Calculated properties

## monoclinic Ba13Ni2In4 in C2
r2SCAN meta-GGA results
volume: 50 A^3/atom

## tetragonal VMo3(102) surface in P4/mmm
r2SCAN meta-GGA results
electron work function: 4.6 eV

## BaSrSiO4 in Cmc21
r2SCAN meta-GGA results
ΔEf: -3.2 eV atom⁻¹

## trigonal NaAgTiF6 in P-31c, compare: mixture
PBE against the same mixture results
PBE decomposition energy Ed (compound minus competing-phase mixture): 27 meV per atom

## tetragonal lead(II) fluoride in P4/nmm
HSE06 hybrid DFT results
ΔEf: -2.3 eV atom⁻¹
measured: PbF2 (orthorhombic, Pnma): formation enthalpy -664 kJ/mol

## triclinic CuMg4Ni2O8 in P-1
r2SCAN meta-GGA results
magnetization M: 0.0 μ_B/atom

## orthorhombic K4Nb2W3O16 in Fmm2
r2SCAN meta-GGA results
volume: 13 A^3/atom

## tetragonal SrAu2Al2 in P4/nmm
DFT (PBE) results
calculated density: 8.18 g/cm³
decomposition energy (negative if stable): -20 meV per atom
crystal binding energy relative to isolated atoms: 3.57 eV atom⁻¹
DOS at the Fermi level: 0.48 per eV per atom

## ZnV2O6 in I4122, no spin
r2SCAN+U results
ΔEf: -2.1 eV atom⁻¹

## tetragonal NaGdO2 in I41/amd
r2SCAN meta-GGA results
calculated density: 6.22 g/cm³
decomposition energy (negative if stable): -117 meV per atom
crystal binding energy relative to isolated atoms: 5.65 eV atom⁻¹

## triclinic Fe3F10 in P-1
DFT (PBE) results
magnetization M: 0.3 μ_B/atom

## orthorhombic La2YMn3O9 in Pnma
r2SCAN+U results
remark: the magnetic order is undecided
max. atomic moment: 3.36 Bohr magnetons
μ_0M_s: 0.77 T

## La3V2N7 in I4/mmm
DFT (PBE) results
max. atomic moment: 0.40 Bohr magnetons
μ_0M_s: 0.00 T
Fermi-level spin polarization magnitude: 0.0 %
E(lowest non-FM order) − E(FM): -4 meV per magnetic atom

## h-boron nitride
vdW-DF-cx results
volume: 9 A^3/atom
measured: volume 9.04 Å³/atom (diffraction)

## tetragonal La2Pd2O5 in P42/m
r2SCANh results
volume: 14 A^3/atom
measured: volume 14.05 Å³/atom (diffraction)

## trigonal KVWCl6 in P312
r2SCAN+U+rVV10 results
volume: 27 A^3/atom